{"compound": "hexagonal La3BeAlO7", "space_group": "P63, no. 173", "method": "DFT (r2SCAN)", "V/N [A^3/atom]": 14.1}
{"compound": "tetragonal TiSi2", "space_group": "I41/amd, no. 141", "method": "DFT (r2SCAN)", "V/N [A^3/atom]": 14.2, "observed": "TiSi2 (Fddd): volume 14.14 Å³/atom (diffraction)"}